First-principles data

HSE06, with r²SCAN's spin-orbit correction predicts that Ba2OSe [Pmmn] (light: 405, lifetime: 1, gap: HSE06, bands: semilocal) has a theoretical absorber band gap in the cell of 2.85 eV.
HSE06, with r²SCAN's spin-orbit correction predicts that ZnTe (zinc telluride) [P6422, No. 181] has a theoretical absorber band gap in the cell of 1.39 eV. Experiment gives ZnTe (F-43m) a band gap of 2.39 eV (2 K).
HSE06, with r²SCAN's spin-orbit correction gives TlPb2SbO4 [Pmn21, No. 31] (light: 405, lifetime: 1, gap: HSE06, bands: semilocal) a theoretical absorber band gap in the cell of 2.74 eV.
HSE06, with r²SCAN's spin-orbit correction gives HgIn2Te3I2 [C2, No. 5] (light: sun, lifetime: 1, gap: HSE06, bands: semilocal) a theoretical absorber band gap in the cell of 1.66 eV.
HSE06, with r²SCAN's spin-orbit correction gives LiCd2GaTe4 [I-42m, No. 121] (light: sun, lifetime: 1, gap: HSE06, bands: semilocal) a theoretical absorber band gap in the cell of 1.90 eV.
G₀W₀@r²SCAN, with r²SCAN's spin-orbit correction gives ZnGaAlAs2Se [P3m1, No. 156] (light: 638, lifetime: 1, gap: G0W0, bands: semilocal) a theoretical absorber band gap in the cell of 1.95 eV.
HSE06, without spin-orbit coupling gives KCuS [Cmcm, No. 63] (light: 450, lifetime: 1, gap: HSE06, bands: semilocal) a theoretical absorber band gap in the cell of 2.61 eV.
HSE06, with r²SCAN's spin-orbit correction gives TeS7 [P212121] (light: 450, lifetime: 1, gap: HSE06, bands: semilocal) a theoretical absorber band gap in the cell of 2.55 eV.
HSE06, with r²SCAN's spin-orbit correction gives MgCd3S4 [I-42m, No. 121] (light: 450, lifetime: 1, gap: HSE06, bands: semilocal) a theoretical absorber band gap in the cell of 2.65 eV.
HSE06, with r²SCAN's spin-orbit correction gives MgZnSnSiAs4 [I-4, No. 82] (light: sun, lifetime: 1, gap: HSE06, bands: semilocal) a theoretical absorber band gap in the cell of 1.53 eV.
G₀W₀@r²SCAN, with r²SCAN's spin-orbit correction predicts that Pb5SnO8 [P2/m, No. 10] (light: 450, lifetime: 1, gap: G0W0, bands: semilocal) has a theoretical absorber band gap in the cell of 2.88 eV.
G₀W₀@r²SCAN, with r²SCAN's spin-orbit correction gives 2H-zinc(II) selenide (light: 520, lifetime: 1, gap: G0W0, bands: semilocal) a theoretical absorber band gap in the cell of 2.57 eV. Measurements on it find a band gap of 2.8 eV (wurtzite, 0 K, direct).
HSE06, with r²SCAN's spin-orbit correction predicts that β-NaFeO2-type magnesium tin nitride (light: 520, lifetime: 1, gap: HSE06, bands: semilocal) has a theoretical absorber band gap in the cell of 2.27 eV. Experiment gives MgSnN2 (alloy, Fm-3m) a band gap of 2.3 eV.
HSE06, with r²SCAN's spin-orbit correction gives LiCu5Al6Te12 [C2] a theoretical absorber band gap in the cell of 2.18 eV.
HSE06, with r²SCAN's spin-orbit correction gives MgGeP2 (magnesium germanium phosphide) [Pna21, No. 33] (light: 450, lifetime: 1, gap: HSE06, bands: semilocal) a theoretical absorber band gap in the cell of 2.12 eV. As measured, MgGeP2 (sphalerite, F-43m) has a band gap of 2.0 eV.
HSE06, with r²SCAN's spin-orbit correction predicts that Ga6AlAs7 [R3, No. 146] (light: sun, lifetime: 1, gap: HSE06, bands: hse06) has a theoretical absorber band gap in the cell of 1.47 eV.